DFT results

NaAlS2 (I4/mcm)
functional: G0W0 with the Bethe-Salpeter equation (from r²SCAN)
G0W0-BSE energy of the first direct exciton: 5.26 eV
calculated E_b of the optical-gap exciton: 0.25 eV

ThIrP (I41md)
functional: r²SCAN
calculated density: 12.57 g cm⁻³
E_coh: 6.89 eV atom⁻¹
density of states at the Fermi level: 0.526 per eV per atom

MnHf2O5 (Cmcm)
functional: PBE
calculated density: 7.30 g cm⁻³
energy above the lowest-energy combination of other phases: 53 meV per atom
E_coh: 6.94 eV atom⁻¹

Sr(OH)F (Pnma)
functional: r²SCAN+rVV10
ΔE_f: -2.9 eV atom⁻¹

BeInI4 (P222)
functional: r²SCAN+rVV10
volume per atom: 40 Å^3/atom

MnCrO4 (Cmcm)
functional: r²SCAN
maximum atomic magnetic moment μ_max: 3.79 μB
magnetization: 0.00 T
lowest energy among non-FM spin configurations, referenced to FM: -1 meV per magnetic atom
expt.: Mn0.5Cr0.5O2 (alloy, orthorhombically distorted rutile, CaCl2 type, Pnnm): saturation moment per atom 0.107 μB

CsNbCl3 (P63/mmc)
functional: r²SCAN+rVV10
maximum atomic magnetic moment μ_max: 1.51 μB
magnetization: 0.00 T

YNi2Si (P63/mmc)
functional: r²SCAN
ΔE_f: -0.7 eV atom⁻¹

Fe2OF4 (Ima2)
functional: r²SCAN+U
maximum atomic magnetic moment μ_max: 4.07 μB
magnetization: 0.00 T
lowest energy among non-FM spin configurations, referenced to FM: -222 meV per magnetic atom

LuRu2 (P63/mmc)
functional: r²SCAN
calculated density: 12.29 g cm⁻³
energy above the lowest-energy combination of other phases: -95 meV per atom
E_coh: 6.03 eV atom⁻¹
density of states at the Fermi level: 1.00 per eV per atom

LuMgScSe4 (Imma), gap: G0W0, wavelength: 450, thickness: 500
functional: r²SCAN
calculated Kane parameter E_p for the transition across the lowest direct bandgap: 0.07 eV

MnTi3N4 (I4/mmm)
functional: r²SCAN
calculated density: 5.57 g cm⁻³
E_coh: 6.15 eV atom⁻¹
density of states at the Fermi level: 0.391 per eV per atom

Ba2CaUO6 (Fm-3m)
functional: r²SCAN+U
modulus of rigidity (G): 54 GPa
elastic modulus (E): 138 GPa

FeTiF6 (P-1)
functional: r²SCAN+U
spin polarisation of the current along its most favourable direction: 0.0 %
largest altermagnetic band splitting: 0.00 eV
avg. altermagnetic splitting ΔE_avg: 0.000 eV

MnAs8Te (Pc)
functional: r²SCAN
net spin moment: 0.0 μB/atom

Hf2Zr3Au3B (P63/mcm)
functional: PBE
calculated density: 12.02 g cm⁻³
energy above the lowest-energy combination of other phases: 26 meV per atom
E_coh: 5.75 eV atom⁻¹
density of states at the Fermi level: 1.03 per eV per atom

Ba2SrMoO6 (I4/m)
functional: r²SCAN
calculated E_g: 2.6 eV

Li10Hg2O7 (Fmm2)
functional: r²SCAN
net spin moment: 0.0 μB/atom

CsCr3Te3 (P63/m)
functional: r²SCAN+rVV10
maximum atomic magnetic moment μ_max: 3.44 μB
magnetization: 0.00 T

2H-AgGaO2
functional: r²SCAN
volume per atom: 12 Å^3/atom
expt.: AgGaO2 (Pna21): volume 13.59 Å³/atom (293 K, diffraction)

KNiO2 (P21/c)
functional: r²SCAN+U
volume per atom: 12 Å^3/atom

CoBe5 (F-43m)
functional: PBE
ΔE_f: -0.2 eV atom⁻¹

LiFe5Pd2N2 (I4/mmm)
functional: r²SCAN
net spin moment: 1.5 μB/atom

M'-LuTaO4 (P2/c)
functional: r²SCAN
calculated direct band gap: 4.95 eV

NaFe2O3 (Cm)
functional: r²SCAN+U
maximum atomic magnetic moment μ_max: 3.73 μB
magnetization: 0.00 T
unsigned degree of spin polarisation at E_F: 0.0 %
lowest energy among non-FM spin configurations, referenced to FM: -32 meV per magnetic atom

ZnMn2O3 (P-3m1)
functional: HSE06
calculated direct band gap: 2.50 eV
calculated density: 5.89 g cm⁻³

CrCoAs (P-62m)
functional: PBE
volume per atom: 13 Å^3/atom

8H-SiC
functional: PBE
calculated density: 3.17 g cm⁻³
E_coh: 6.41 eV atom⁻¹
expt.: SiC (6H, P63mc): density 3.21 g/cm³; SiC (zincblende, F-43m): cohesive energy 6.15 eV per atom

Pb2ZnWO6 (Pmn21)
functional: r²SCAN+rVV10
volume per atom: 13 Å^3/atom

NaW2O6 (P4/mmm)
functional: HSE06
volume per atom: 12 Å^3/atom

Rb3Cu3Bi2 (R-3m)
functional: r²SCAN+rVV10
modulus of rigidity (G): 8.9 GPa
elastic modulus (E): 23.4 GPa

PbHgO2 (C2/c)
functional: r²SCAN
volume per atom: 21 Å^3/atom